Computed values

1. CdSnTe₂ (space group R3̄m), at 3 GPa: DFT-LDA cell volume per atom 27.0 Å^3/atom
2. AlBi₂ScO₆ (space group R3): PW91 cell volume per atom 12.7 Å^3/atom
3. SnVS₄ (space group P3m1), -0.75% biaxial strain in the (0001) plane: PBE+D3(BJ) cell volume per atom 19.6 Å^3/atom
4. SnSi3C4 (space group P-43m), +0.5% biaxial strain in the (111) plane: GGA-PBE cell volume per atom 11.9 Å^3/atom
5. Ti3NiSi4 (space group Pm), +0.5% uniaxial strain along [010]: r²SCAN cell volume per atom 14.1 Å^3/atom
6. ZnPb₃S₄ (space group R3̄m): GGA-PBEsol cell volume per atom 23.0 Å^3/atom
7. Zn₂CdMgO₄ (space group I4/mmm): PBE+D3 cell volume per atom 10.9 Å^3/atom
8. Nb₃TaO₈ (space group Cmmm), -1% biaxial strain in the (001) plane: GGA-PBEsol cell volume per atom 11.6 Å^3/atom
9. B1 MgS: GGA-PBEsol cell volume per atom 17.4 Å^3/atom; vs experiment: volume 17.61 Å³/atom (diffraction)
10. Ta₃Si₅ (space group Pmmm): r²SCAN cell volume per atom 15.2 Å^3/atom
11. ZrAl₂BaO₆ (space group R32), at 8 GPa: rigid-ion Morse (force field) cell volume per atom 10.5 Å^3/atom
12. Mo₅W₃ (space group P2/m): GGA-PBE cell volume per atom 15.9 Å^3/atom
13. TaTe₄ (space group P4/mcc): PET-OMAD-S (machine-learned potential) cell volume per atom 28.8 Å^3/atom; vs experiment: TaTe4 (P4cc): volume 28.89 Å³/atom (diffraction)
14. FeBiO₃ (space group R3c): GGA-PBEsol (remark: not the ground state) cell volume per atom 11.5 Å^3/atom; vs experiment: volume 12.46 Å³/atom (298 K, diffraction)
15. NiAs-type SnCu (space group P63/mmc): MACE-MPA-0 (machine-learned potential) cell volume per atom 19.4 Å^3/atom; vs experiment: volume 19.33 Å³/atom (diffraction)
16. Cr₂SrAs₂ (space group I4/mmm): r²SCAN (remark: doubtful: it relaxed to a cell whose proportions differ from the given one's by over 8%) cell volume per atom 20.9 Å^3/atom